Simulation summary

Na5TlS4 (space group Pmn21) by HSE → theoretical band gap 2.60 eV
PtK2Te2 (space group No. 71) by r2SCAN+rVV10 → theoretical band gap 1.00 eV
CsKSnI6 (space group P3) by HSE → theoretical band gap 1.16 eV
ZnCsCl3 (space group No. 221) by HSE → theoretical band gap 2.97 eV
PdRb2H2 (space group No. 139) by GW (G0W0@HSE06) → theoretical band gap 2.50 eV
Mn4ZnO5 (space group No. 82) by PBE+U → theoretical band gap 0.85 eV
AgBiSe2 (space group P3m1) by HSE → theoretical band gap 0.97 eV; vs experiment: AgBiSe2 (P-3m1): band gap = 0.6 eV (at an unstated temperature)
AgRbF4 (space group No. 84) by PBE0 → theoretical band gap 5.14 eV
Ru2KCl6 (space group No. 162) by r²SCAN → theoretical band gap 0.40 eV
Be2CaN2 (space group No. 70) by GGA-PBE → theoretical band gap 2.55 eV
Zr2ZnB2 (space group P63/mmc) by r²SCAN → theoretical band gap 0.00 eV
Mg2SrAs2 (space group No. 164) by GW (G0W0@HSE06) → theoretical band gap 2.51 eV
ThPbRb2F8 (space group No. 6) by r²SCAN → theoretical band gap 5.59 eV
MnCo2RhP2 (space group Pmn21) by GGA-PBE → theoretical band gap 0.00 eV
ZnPb2F6 (space group No. 64) by HSE → theoretical band gap 6.09 eV
chalcopyrite AlAgS2 by HSE → theoretical band gap 3.17 eV; vs experiment: band gap = 3.13 eV (single crystal, room-temperature gap)
Mn2O6Se (space group No. 5) by r²SCAN → theoretical band gap 1.16 eV
CuI2 (space group No. 12) by HSE → theoretical band gap 0.19 eV
BiLiBr6 (space group No. 148) by HSE → theoretical band gap 0.66 eV
Rb2ScInF6 (space group Fm-3m) by HSE → theoretical band gap 4.77 eV
K2B6H6 (space group No. 225) by DD-r2SCANH → theoretical band gap 7.63 eV
Cs2PbTe2 (space group Cmc21) by GGA-PBE → theoretical band gap 0.96 eV
Fe4CsAs3P (space group No. 38) by r²SCAN → theoretical band gap 0.00 eV
LuBaTlF6 (space group No. 174) by DD-r2SCANH with spin-orbit coupling → theoretical band gap 5.90 eV